Simulation summary

Within TM, Si$_{5}$C$_{3}$ [P-4m2, tetragonal] (remark: doubtful: it includes the strain energy of another functional's geometry) is found to have a formation enthalpy of 0.80 eV atom⁻¹.

Sr2Se3 [P-1] was studied in DFT-PBEsol, where its mean atomic volume equals 29.1 A^3/atom.

Pt$_{2}$Pd$_{5}$ [C2/m, monoclinic] ((001)-plane biaxial strain: -2%) was studied in DFT-PBEsol, where its mean atomic volume equals 14.5 A^3/atom.

Within HSEsol, ordered Ga$_{0.75}$Al$_{0.25}$Se$_{0.5}$S$_{0.5}$ [P3m1, trigonal] is found to have a theoretical E$_{gap}$ of 2.07 eV.

C$_{24}$H$_{20}$Si [P-42$_{1}$c, tetragonal] ((110)-plane biaxial strain: -0.5%) was studied in HSE06+D3, where its mean atomic volume equals 9.7 A^3/atom. Measurements on unstrained C24H20Si (P-421c) find a volume of 10.29 Å³/atom (293 K, diffraction).

La$_{2}$TiGeO$_{7}$ [Cmc2$_{1}$, orthorhombic] was studied in DFT-r2SCAN, where its lattice parameter a equals 3.911 Å, its unit cell dimension b equals 25.40 Å, its unit cell dimension c equals 5.494 Å, its calculated density equals 6.210 g/cm³, its mean NN distance equals 1.977 Å and its min. Ge–1NN distance equals 1.800 Å.

Within r2SCAN+D3(BJ), C24H18N6 [P-1] (at 1 GPa) is found to have a mean atomic volume of 9.0 A^3/atom. In experiments on C24H18N6 (P-1) at ambient pressure, the volume is 10.20 Å³/atom (298 K, diffraction).

SrHOF [P6$_{3}$mc, hexagonal] was studied in mBJ (remark: doubtful), where its direction-averaged hole mass m$_{h}$ (harmonic mean) equals 7.806 mₑ.

cubic potassium hexabromotellurate(IV) (-1% [001] uniaxial strain) was studied in DFT-HSE06, where its calculated density equals 3.553 g/cm³, its mean NN distance equals 2.948 Å, its min. Br–1NN distance equals 2.693 Å, its first-shell Br bond distance (max.) equals 2.697 Å and its mean transverse normal strain equals 0.320 %.

Sc$_{2}$GeSe$_{4}$ [P1, triclinic] (ordering with P1 symmetry, 61% of pairs unlike) was studied in DFT-PBEsol, where its mean atomic volume equals 23.3 A^3/atom.

Within DFT (LDA), Pd₂Si₂U [I4/mmm] (+3.6% biaxial strain in the (001) plane, other dimensions held) is found to have a DOS within ~0.4 eV of E$_{F}$ of 1.669 states/eV per atom, an energy relative to the unstrained structure of 42.63 meV per atom and an average in-plane normal stress (+ tensile, − compressive) of 10.53 GPa.

Within vdW-DF-cx, Ba$_{2}$YFe$_{3}$O$_{8}$ [P4/mmm, tetragonal] ((100)-plane biaxial strain: -2.25%) is found to have a net magnetization of 0.85 μB/atom.